First-principles data

wolframite-type ScNbO4 (space group P2/c); DFT-HSE06; calculated direct band gap: 5.177 eV; vs experiment: band gap = 4.8 eV (monoclinic wolframite-type, powder, UV-vis diffuse reflectance)